Q: What does r²SCAN+rVV10 give for Cd<sub>5</sub>SSe<sub>4</sub> (space group I-4m2, No. 119)?
A: The calculated lowest direct bandgap is 1.086 eV.

Task: estimate the HISS+SOC result for MgHgTe2 (space group Pmn21).
Answer: calculated lowest direct bandgap 1.390 eV

In experiments on Rb2ZrCl4Br2 (alloy, Fm-3m), the optical gap is 3.78 eV (optical band gap).
Q: What does optPBE-vdW give for Rb<sub>2</sub>ZrCl<sub>4</sub>Br<sub>2</sub> (space group C2/m, No. 12)?
A: The calculated lowest direct bandgap is 3.304 eV.

Q: What does HSE06 hybrid DFT give for the (11-20) surface of BeZn3Se4 (space group R3m) (9.7 Å film)?
A: The calculated lowest direct bandgap is 3.095 eV.

Q: What does GGA-PBEsol give for KAuI<sub>4</sub> (space group P2<sub>1</sub>/c, No. 14)?
A: The calculated lowest direct bandgap is 0.220 eV.

In experiments on bulk SrGeOSe2 (P212121), the band gap is 3.16 eV (UV-vis diffuse reflectance).
Task: estimate the GGA-PBEsol result for the (100) surface of SrGeOSe2 (space group P212121) (7.0 Å film).
Answer: calculated lowest direct bandgap 2.312 eV

Task: estimate the HISS result for the (010) surface of Rb3LuF6 (space group C2/m) (13.1 Å film).
Answer: calculated lowest direct bandgap 8.215 eV

Measurements on bulk CdS (wurtzite, P63mc) find a band gap of 2.42 eV (at Γ).
Task: estimate the DFT-LDA result for the (11-20) surface plane of CdS (space group R3m, No. 160) (4.1 Å film).
Answer: calculated lowest direct bandgap 2.183 eV